DFT results

r2SCAN run on Ru-Zr-Sn compound Ru2ZrSn [Fm-3m], temperature: 300 K finished: 3rd-order/2nd-order force ratio in percent for thermal displacements with classical statistics = 11, percentage share of four-phonon interactions in the scattering of heat-conducting phonons = 9, tunnelling contribution as a percentage of thermal conductivity = 1
r2SCAN run on hexagonal Pm2O3 finished: specific heat at constant volume at 298 K = 0.307 J g⁻¹ K⁻¹
r2SCAN+rVV10 run on ZnInGaTe2Se2 [C2] finished: mean on-site force constant Φ_ii of Zn = 88 N/m, mean on-site force constant Φ_ii of In = 128 N/m, mean on-site force constant Φ_ii of Ga = 142 N/m, mean on-site force constant Φ_ii of Te = 117 N/m, mean on-site force constant Φ_ii of Se = 118 N/m
r2SCAN run on monoclinic SrBiO3 finished: vibrational free energy at 50 K = 45 meV/atom, vibrational free energy at 100 K = 42 meV/atom, vibrational free energy at 200 K = 27 meV/atom, vibrational free energy at 298 K = 3 meV/atom, vibrational free energy at 600 K = -112 meV/atom, vibrational free energy at 1000 K = -322 meV/atom
r2SCAN + SOC run on SrS2O7 [P-1], electron transport finished: Seebeck coefficient at 900 K and a carrier concentration of 1e+18 cm⁻³ = -579 μV K⁻¹, Seebeck coefficient at 900 K and a carrier concentration of 1e+19 cm⁻³ = -382 μV K⁻¹, Seebeck coefficient at 900 K and a carrier concentration of 1e+20 cm⁻³ = -193 μV K⁻¹, Seebeck coefficient at 900 K and a carrier concentration of 1e+21 cm⁻³ = -45 μV K⁻¹
r2SCAN run on SiO2 [I-42d] finished: electron-phonon contribution to the band gap temperature coefficient at 300 K (fixed lattice) = -1.05 meV/K, constant-volume zero-point band-gap renormalisation = -746 meV, fixed-lattice el-ph ΔE_g(300 K) including ZPR = -940 meV
r2SCAN run on SrRuOsO6 (strontium ruthenium osmium oxide) [P312], temperature: 600 K finished: frequency at which the normalised accumulated lattice thermal conductivity for 100 nm crystallites reaches 50% = 67 cm⁻¹, frequency at which the normalised accumulated lattice thermal conductivity for 100 nm crystallites reaches 90% = 210 cm⁻¹
r2SCAN run on Ni3P (nickel phosphide) [I-4] finished: dω_max/dP = 3.4 cm-1/GPa, mode Grüneisen parameter γ(ω_max) = 1.79, minimum mode Grüneisen parameter for frequencies at or above 50 cm-1 = 1.52, bulk modulus B = 221 GPa; vs expt.: bulk modulus = 195 GPa (295 K, synchrotron XRD in a diamond anvil cell with neon)
r2SCAN + SOC run on MgHg2Te3 (magnesium mercury telluride) [Cc], electron transport (remark: The undoped crystal's own electrons and holes change the coefficient by 10 μV/K or more up to 10¹⁸ per cm³ at 900 K, and the second set's often at heavier doping and lower temperature too. Those values hang on the gap, and on giving electrons and holes the same relaxation time. r2SCAN usually makes a gap too narrow. HSE06 gives these bands a gap of 0.77 eV) finished: peak τ-scaled power factor σS²/τ at 900 K under the constraint abs(S) ≥ 100 μV K⁻¹ = 4.8 ×10¹⁰ W/(m K² s)
r2SCAN run on ZnAl4O7 (zinc aluminum oxide) [C2/c], temperature: 300 K finished: phonon thermal conductivity = 4.4 W/mK, isotopically pure lattice thermal conductivity = 4.4 W/mK, κ_ph with boundary scattering for 100 nm grains = 3.1 W/mK, lattice component of thermal diffusivity = 1.8 mm²/s, constant-volume volumetric heat capacity ρc_v = 2.42 MJ/(m³ K), heat-capacity-weighted mean anharmonic linewidth relative to frequency (%) = 3.7
r2SCAN run on CuTi4S8 (copper titanium sulfide) [F-43m] finished: Tc with μ* = 0.10 = 2.6 K, Tc with μ* = 0.16 = 0.75 K
r2SCAN and r2SCAN+rVV10 run on Sb3AsS6 [Pmc21] finished: max. EO coefficient r_ij = 35.4 pm/V, largest EO figure of merit n³r = 1297 pm/V, maximum electro-optic figure of merit n³r/ε (ε along the field) = 14.9 pm/V
r2SCAN run on BaGe6N8 [Imm2] finished: shortest Ge–N distance = 1.79 Å, shortest Ba–N distance = 2.82 Å
r2SCAN run on KNaLaNbO5 [P4/nmm] finished: optical permittivity ε_opt = 3.39, ionic part of the relative permittivity = 10.4, refractive index (RI) = 1.84, n_max − n_min = 0.066, sub-gap reflectivity R = 0.088, electronic part of the polarisability (α_el) = 14.7 Å³ per formula unit
r2SCAN + SOC run on anti-Ruddlesden–Popper Ba4As2O [I4/mmm], electrons (remark: The undoped crystal's own electrons and holes change the coefficient by 10 μV/K or more up to 10¹⁸ per cm³ at 900 K, and the second set's often at heavier doping and lower temperature too. Those values hang on the gap, and on giving electrons and holes the same relaxation time. r2SCAN usually makes a gap too narrow. HSE06 gives these bands a gap of 1.13 eV) finished: Seebeck coefficient at 900 K and a carrier concentration of 1e+18 cm⁻³ = -478 μV K⁻¹, Seebeck coefficient at 900 K and a carrier concentration of 1e+19 cm⁻³ = -309 μV K⁻¹, Seebeck coefficient at 900 K and a carrier concentration of 1e+20 cm⁻³ = -140 μV K⁻¹
r2SCAN run on Ca3Al3N5 [P-1] (remark: without LO-TO splitting) finished: highest Γ-point phonon frequency = 843 cm⁻¹
r2SCAN run on Sr2RhTaO6 (strontium rhodium tantalum oxide) [I4/m] (remark: has imaginary modes) finished: min. phonon freq. (imag. as negative) = -38 cm⁻¹, largest phonon frequency in the Brillouin zone = 859 cm⁻¹
r2SCAN run on BaCuScS3 [Cmcm] finished: highest infrared-active longitudinal optical mode frequency = 348 cm⁻¹
r2SCAN+U run on LaMnSbO6 [P312] finished: square root of the per-axis mean-square displacement (MSD) of La at 0 K = 0.035 Å, square root of the per-axis mean-square displacement (MSD) of Mn at 0 K = 0.035 Å, square root of the per-axis mean-square displacement (MSD) of Sb at 0 K = 0.030 Å, square root of the per-axis mean-square displacement (MSD) of O at 0 K = 0.056 Å
r2SCAN run on La2Zr2O7 (lanthanum zirconium oxide) [C2/m] finished: shortest Zr–O distance = 1.98 Å, shortest La–O distance = 2.35 Å
HSE06 + SOC run on Ba2YCu5S6 [C2/m], holes finished: Seebeck coefficient at 600 K and a carrier concentration of 1e+18 cm⁻³ = 617 μV K⁻¹, Seebeck coefficient at 600 K and a carrier concentration of 1e+19 cm⁻³ = 420 μV K⁻¹, Seebeck coefficient at 600 K and a carrier concentration of 1e+20 cm⁻³ = 234 μV K⁻¹, Seebeck coefficient at 600 K and a carrier concentration of 1e+21 cm⁻³ = 94 μV K⁻¹
r2SCAN run on Heusler ScNi2Sn [Fm-3m] finished: phonon energy ħω below which 50% of the resistivity ρ(77 K) arises = 11 meV
r2SCAN + SOC run on podlesnoite (BaCa2(CO3)2F2), electron transport finished: Seebeck coefficient at 600 K and a carrier concentration of 1e+18 cm⁻³ = -684 μV K⁻¹, Seebeck coefficient at 600 K and a carrier concentration of 1e+19 cm⁻³ = -485 μV K⁻¹, Seebeck coefficient at 600 K and a carrier concentration of 1e+20 cm⁻³ = -290 μV K⁻¹, Seebeck coefficient at 600 K and a carrier concentration of 1e+21 cm⁻³ = -107 μV K⁻¹
r2SCAN+rVV10 run on Rb2CeSc2S6 [C2/m] finished: square root of the per-axis mean-square displacement (MSD) of Rb at 298 K = 0.139 Å, square root of the per-axis mean-square displacement (MSD) of Ce at 298 K = 0.091 Å, square root of the per-axis mean-square displacement (MSD) of Sc at 298 K = 0.096 Å, square root of the per-axis mean-square displacement (MSD) of S at 298 K = 0.100 Å